DFT results

Compound & Space group & Method & Formation energy per atom [eV per atom] & measured \\
\hline
Cu3AsSe4 & P-43m & PBEsol & -0.13 & Cu3AsSe4 (I-42m): formation enthalpy = -146.3 kJ/mol (powder, 298 K, EMF) \\
C15 TaV2 & Fd-3m & HSE06 & -0.17 & - \\